First-principles data

crystal & symmetry & case & method & remark & E_form [eV/atom] & experiment \\
\hline
Au4Br3Cl & Imm2, no. 44 & - & DFT-PBE & - & -0.21 & - \\
CrFeTe2 & P-3m1, no. 164 & - & DFT-PBE & doubtful: it includes the strain energy of another functional's geometry & 0.17 & - \\
Al5Ni2 & I4/mmm, no. 139 & - & SevenNet-0 (machine-learned potential) & - & -0.38 & - \\
HfN4O2Ti2Zr & P1, no. 1 & - & DFT-PBEsol & doubtful: it includes the strain energy of another functional's geometry & -2.12 & - \\
AlB4SiTa6 & C2/m, no. 12 & - & PET-MAD-S 1.6 (machine-learned potential) & - & -0.55 & - \\
FeB-type titanium monosilicide & Pnma, no. 62 & - & RPBE & doubtful: it includes the strain energy of another functional's geometry & -0.73 & formation enthalpy -143 kJ/mol (mass spectrometry) \\
AlAsIn2Sb2 & P3m1, no. 156 & - & DFT-PBEsol & - & -0.14 & - \\
CSi7 & R3, no. 146 & - & DFT-PBE & - & 0.27 & - \\
AlCd2Ga3S8 & C2, no. 5 & - & DFT-PBEsol & - & -0.77 & - \\
SnSi3 & P3m1 & - & DFT-PBEsol & - & 0.14 & - \\
Al3InSb2Bi2 & Fmm2 & - & optB88-vdW & - & 0.02 & - \\
CdHg2Te4Zn & I-42m, no. 121 & - & DFT-PBEsol & - & -0.26 & - \\
MoSeTe & P-3m1, no. 164 & - & DFT-r2SCAN & doubtful: it includes the strain energy of another functional's geometry & -0.51 & - \\
C5TaZr4 & I4/mmm, no. 139 & - & DFT-PBE & doubtful: it includes the strain energy of another functional's geometry & -0.87 & - \\
BiGa2InSb2 & P3m1, no. 156 & - & PET-OMAD-S (machine-learned potential) & - & -0.04 & - \\
GeSe6Sn2 & P-31m, no. 162 & 2D slab, 1 monolayer & r2SCAN+D3(BJ) & - & -0.26 & - \\
stannic selenide (SnSe2) & I-42d, no. 122 & - & DFT-r2SCAN & - & -0.39 & SnSe2 (P-3m1): formation enthalpy -124.7 kJ/mol (298 K) \\
Hf2S3Se & Cm, no. 8 & 2D slab, 1 monolayer & r2SCAN+D3(BJ)+SOC & - & -1.73 & - \\
GeMgN4SiZn & P1, no. 1 & - & RPBE+D3 & doubtful: it includes the strain energy of another functional's geometry & -0.67 & - \\
GaInSSe & R3m, no. 160 & 2D slab, 1 monolayer & PBE+D3(BJ) & - & -0.52 & - \\
Al4Cu2NiRu & Cmmm, no. 65 & - & DFT-PBE & - & -0.46 & - \\
orthorhombic palladium disulfide & - & 2D slab, 1 monolayer & DFT-r2SCAN & doubtful: it includes the strain energy of another functional's geometry & -0.32 & - \\
Br6CsPdRb & F-43m, no. 216 & - & DFT-r2SCAN & - & -1.29 & - \\
MoReS4 & Pm, no. 6 & 2D slab, 1 monolayer & r2SCAN+D3(BJ)-ATM & - & -0.69 & - \\